First-principles data

Nb3TiO8 (Pmmm) by MACE-MPA-0 (machine-learned potential) → atomic volume 11.9 Å^3/atom
Pd2In3 (P-3m1), -2% biaxial strain in the (10-10) plane by r2SCAN meta-GGA → atomic volume 19.7 Å^3/atom
γ-TeO2 (P212121), -2% uniaxial strain along [001] by PET-MAD-S 1.6 (machine-learned potential) → atomic volume 15.5 Å^3/atom; vs experiment: unstrained TeO2 (P212121): volume 15.23 Å³/atom (diffraction)
monoclinic Bi3SbV4O16 (P2) by DFT (PBEsol) → atomic volume 13.0 Å^3/atom
C2HCl5 (Pnma), at 1.5 GPa by MACE-MPA-0+D3(BJ) (machine-learned potential) → atomic volume 18.8 Å^3/atom
In2AlSb3 (I4/mmm) by r2SCAN meta-GGA → atomic volume 26.7 Å^3/atom
tetragonal YFeGa (P4/nmm), biaxial ε∥ = +2%, (110) plane by rMS-RPBEl → atomic volume 19.7 Å^3/atom
Pd2Al (P63/mmc) by DFT (PBEsol) → atomic volume 14.3 Å^3/atom
tetragonal Zr2WSi2 (P4/mbm), biaxial ε∥ = +0.8%, (001) plane by rev-vdW-DF2 → atomic volume 17.1 Å^3/atom
monoclinic Ba2BiTaO6, -1.5% uniaxial deformation along [010] by HSE06 hybrid DFT → atomic volume 15.6 Å^3/atom
tetragonal BeCd3S4 (I-42m) by PET-OMAD-S (machine-learned potential) → atomic volume 21.5 Å^3/atom
RuCuAl (Imma), +0.5% uniaxial strain along [001] by PET-OMat-S (machine-learned potential) → atomic volume 13.2 Å^3/atom
tetragonal BeSnGe2As4 (I-42m) by r2SCAN meta-GGA → atomic volume 23.3 Å^3/atom
monoclinic Zn2SSe (Cm) by Stillinger-Weber (force field) → atomic volume 21.4 Å^3/atom
hexagonal Ti3Co2Au3 (P-62m), under 4 GPa pressure by EAM (force field) → atomic volume 15.8 Å^3/atom
HfSnO4 (Pmn21) by DFT (PBEsol) → atomic volume 12.3 Å^3/atom